* HfRh3 (Pm-3m), at 15 GPa: DFT (PBEsol) volume per atom 13.9 Å^3/atom; vs experiment: HfRh3 (Pm-3m) at ambient pressure: volume 14.96 Å³/atom (diffraction)